Calculated properties

CsCl-type NaF; r2SCAN meta-GGA; compression modulus 60 GPa [experiment: bulk modulus = 103 GPa (B2, high-pressure phase, extrapolated to zero pressure, static compression)]
Ge, doped with 10^20.55 cm⁻³ Ga, grown at 900 °C; HSE (25% exact exchange in Si, 33% in Ge) defect energies with mass action (remark: in holes, at the solubility limit); log₁₀ of the upper limit on doping in cm⁻³ 20.72
rhombohedral PdAl; r2SCAN meta-GGA; ρ_calc 7.73 g/cm3; ΔE vs. competing phases 6 meV atom⁻¹; crystal binding energy relative to isolated atoms 4.77 eV/atom; density of states at the Fermi level 0.21 per eV per atom [experiment: density = 7.75 g/cm³ (rhombohedral, 298 K, X-ray density, X-ray diffraction)]
Au(111)-supported Au3Ag overlayer (applied strain +2%, 300 °C, 100 Pa); RPBE (remark: counted from water less hydrogen); O adsorbate energy 2.27 eV
Hf5Pt19 (11-20) (P-62m, No. 189); r2SCAN meta-GGA; surface energy per unit area 1.93 J m⁻²
PtSbP (Pbca); HSE06+D3; theoretical energy band gap 0.94 eV
NaLiAu (Pnma, No. 62); r2SCAN meta-GGA; theoretical energy band gap 0.00 eV
Gd5Pt3 (P63/mcm, No. 193); r2SCAN meta-GGA; atomic volume 24.9 Å3/atom
Re3TeSe4 (P-1, No. 2); r²SCAN+rVV10; atomic volume 23.8 Å3/atom
RbCdHfF7 (Cmcm, No. 63); r2SCAN meta-GGA; ρ_calc 5.28 g/cm3; ΔE vs. competing phases -4 meV atom⁻¹; crystal binding energy relative to isolated atoms 4.89 eV/atom
BaSrH4 (Pmc21, No. 26), element: H, temperature: 600, vacancies: 2; PET-MAD, by classical dynamics (remark: the mean slope of a curved Arrhenius plot); Arrhenius barrier E_act for H diffusion at a vacancy fraction of 2% on H sites, by MD with a universal ML force field 0.44 eV
LiRu2Al3 (100) (Cmmm, No. 65); r²SCAN+rVV10; surface energy per unit area 1.93 J m⁻²
KSc2F7 (Cmmm, No. 65); r2SCAN meta-GGA; magnetic moment per atom 0.00 μ_B/atom
NaTaTe2 (P63/mmc); r2SCAN meta-GGA; E_f -0.63 eV/atom
B2 TiOs; DFT (PBE); ρ_calc 13.35 g/cm3; ΔE vs. competing phases -359 meV atom⁻¹; crystal binding energy relative to isolated atoms 7.55 eV/atom; density of states at the Fermi level 0.19 per eV per atom
NiBe4Al (R3m, No. 160); r2SCAN meta-GGA; E_f -0.24 eV/atom
Cu/Pd(100) (ε = −2%, T = 365 K, F = 0.5 ML/s); PBE hop and exchange barriers with kinetic Monte Carlo; atoms embedded in the seed layer by exchange 0.0 %
BaLa3Sb2 (P4/nmm, No. 129); DFT (PBE); ρ_calc 6.21 g/cm3; ΔE vs. competing phases 23 meV atom⁻¹; crystal binding energy relative to isolated atoms 4.21 eV/atom; density of states at the Fermi level 1.25 per eV per atom
(HF)(HCl)4; counterpoise-corrected MP2/CBS with CCSD(T) correction for pairs; nonadditive fraction of the interaction energy 33.2 %; binding energy of the most weakly bound molecule 27.3 kJ/mol
zinc ejected from its site in the GaAs lattice; PBEsol with the dimer method; activation energy E_a for return to the lattice site 0.178 eV
scheelite-type SrZnF4; r²SCAN+U, scaled to measurement; E_em(Mn²⁺) from r²SCAN+U 2.16 eV
atokite (Pd3Sn); r2SCAN meta-GGA; ρ_calc 11.33 g/cm3; ΔE vs. competing phases -49 meV atom⁻¹; crystal binding energy relative to isolated atoms 4.37 eV/atom; density of states at the Fermi level 0.21 per eV per atom
KVO2(OH)2 (Fdd2, No. 43); B3LYP; magnetic moment per atom 0.00 μ_B/atom
aluminum-doped 4H-SiC with a doping concentration of 10^16.4 cm⁻³, annealed at 1200 °C after growth at 2200 °C, an anion share of 1 and a hydrogen pressure of 10^−1 bar; r²SCAN (remark: hydrogen from H2 or its compound with the anion, whichever gives it the lower chemical potential); base-10 logarithm of the hole concentration per cm³ 16.27; acceptor level measured from the valence-band edge 0.160 eV; common logarithm of the compensating charge per cubic centimetre 13.71; dopant supersaturation -2.78 eV
Sr3Be4N4Te (P4/nbm, No. 125); r2SCAN meta-GGA; ρ_calc 4.41 g/cm3; ΔE vs. competing phases 28 meV atom⁻¹; crystal binding energy relative to isolated atoms 4.83 eV/atom
ScZrBBr2 (R3m, No. 160); rev-vdW-DF2; E_f -1.19 eV/atom
defect chalcopyrite HgAl2Te4; r²SCAN+rVV10; magnetic moment per atom 0.00 μ_B/atom
Ga2Al2C3 (F-43m, No. 216); r2SCAN meta-GGA; ρ_calc 4.72 g/cm3; crystal binding energy relative to isolated atoms 4.94 eV/atom
TmAgSe2 (P212121, No. 19); r2SCAN meta-GGA (remark: 4f moments left out); magnetic moment per atom 0.00 μ_B/atom
Sr4Ca2Se3Cl6 (C2/m); r²SCAN+rVV10; theoretical energy band gap 3.88 eV
spinel CdGa2O4 (Fd-3m); evGW0 from r²SCAN; E_g^dir (evGW₀) 4.20 eV [experiment: band gap = 3.5 eV (powder, diffuse reflectance)]
Ba7V4O17 (R-3m, No. 166); r2SCAN meta-GGA; atomic volume 18.2 Å3/atom